Calculated properties

hexagonal FeGe, +0.8% uniaxial deformation along [112̄0]; DFT-r2SCAN (remark: doubtful); mean atomic volume: 14.8 Å^3/atom [lab value: unstrained FeGe (P213): volume = 12.89 Å³/atom (diffraction)]